First-principles data

Q: What does r2SCAN+D3(BJ) give for the point defect As_Te in HfZrSe₃Te [P3m1] (1 in 4)?
A: The cell length a is 3.788 Å, the lattice parameter c is 12.60 Å, the avg. dopant–NN distance (3 neighbors) is 2.652 Å and the change in average atomic volume is -1.978 %.

Q: What does PBEsol give for LiBaPdH₃ [P6₃/mmc]?
A: The formation energy from the elements is -0.6 eV/atom.

Task: estimate the PBE+D3(BJ) result for a two-dimensional structure of 3R-TaS₂ (3 layers).
Answer: cleavage energy 0.6 J/m^2

Task: estimate the MACE-MPA-0 (machine-learned potential) result for the point defect B_C in VNbC₂ [P-6m2] (1 in 18).
Answer: substitutional energy 0.0 eV

Task: estimate the PBE result for the (110) face of GaAs (6.1 Å film).
Answer: ⟨dNN⟩ 2.487 Å, geometric slab thickness excluding atomic radii 4.551 Å and separation of the closest pair of atoms 2.473 Å

Q: What does MACE-MPA-0 (machine-learned potential) give for the (010) face of VWSi₄ [Cmmm] (3.9 Å film)?
A: The surface energy γ is 2.1 J/m^2.

Q: What does PBEsol give for Cu substituting for Ru in LaRu2P2 [I4/mmm] (1 in 10)?
A: The cell length a is 3.959 Å, the lattice parameter c is 10.92 Å, the avg. dopant–NN distance (4 neighbors) is 2.372 Å and the change in average atomic volume is 0.259 %.

Q: What does GFN1-xTB (tight binding) give for Co3NiSi4 [R3]?
A: The volume per atom is 12 Å3/atom.

Q: What does r2SCAN give for In [Im-3m]?
A: The volume per atom is 27 Å3/atom.
Measurements on In (I4/mmm) find a volume of 26.14 Å³/atom (diffraction).

Task: estimate the PBE result for the point defect F_O in CsCuO [Cmcm] (12.5% F).
Answer: net μ_spin per cell 1 μ_B and maximum spin magnetic moment on a single atom 0.337 μ_B

Q: What does r2SCAN+D3(BJ) give for the point defect Cl_S (site 3 of 4) in HfSnS₄ [P3m1] (1 in 16)?
A: The substitutional energy is 0.1 eV.

Q: What does PET-OMAD-S (machine-learned potential) give for Sn2Si2Ge3C [R3m]?
A: The formation energy from the elements is 0.3 eV/atom.

Task: estimate the HSE06@PBE result for a two-dimensional structure of β-GaSe [P6₃/mmc] (3 layers).
Answer: ionization potential (IP) 5.7 eV
In the lab, GaSe (phase not stated) shows an ionisation energy of 5.4 eV.

Q: What does WC give for the (010) face of TiPdSi₂ [Pmc2₁] (9.5 Å film) (remark: doubtful: it includes the strain energy of another functional's geometry)?
A: The surface energy γ is 1.6 J/m^2.

Task: estimate the PBE+D3(BJ) result for the (110) surface of tetragonal SiS2 [I-42d] (17.1 Å film) (remark: doubtful: it includes the strain energy of another functional's geometry).
Answer: surface energy γ 0.8 J/m^2

Q: What does LDA give for the point defect Hf_Zr in Zr₂HCl [P-4m2] (1 in 16) (remark: doubtful: it includes the strain energy of another functional's geometry)?
A: The substitutional energy is 0.3 eV.

Task: estimate the PBE result for the (11-20) face of Zn₅S₃Se₂ [R3m] (7.9 Å film).
Answer: ionization potential (IP) 6.0 eV

Q: What does r2SCAN give for the (010) face of Cd₃SeTe₂ [Imm2] (20.2 Å film)?
A: The ⟨dNN⟩ is 2.713 Å, the geometric slab thickness excluding atomic radii is 18.61 Å and the separation of the closest pair of atoms is 2.616 Å.

Q: What does PET-OMat-S (machine-learned potential) give for CrIr₃Si₄ [R3]?
A: The volume per atom is 14 Å3/atom.

Q: What does PBE give for BaSrF₄ [R-3m]?
A: The C33 is 96.08 GPa and the C44 is 29.09 GPa.

Task: estimate the revTPSS result for tetragonal GeO₂.
Answer: calculated largest Eg near the Fermi energy 1.796 eV and calculated HOMO-LUMO gap 1.796 eV
Measurements on it find a band gap of 4.68 eV (rutile, 10 K, optical absorption).

Task: estimate the LDA result for Ca₃AsBr₃ [Pm-3m].
Answer: aggregate compressional wave velocity VP 4.577 km/s, transverse acoustic velocity vT in polycrystalline form 2.671 km/s and θD from elastic constants 292.2 K

Task: estimate the optB88-vdW result for TaMoSe4 [Cm].
Answer: electronic density of states near the Fermi level (within about 0.2 eV) 0.536 states/eV per atom

Q: What does PBE give for ScGe2SbTe5 [P3m1]?
A: The calculated largest Eg near the Fermi energy is 0.417 eV and the calculated HOMO-LUMO gap is 0.417 eV.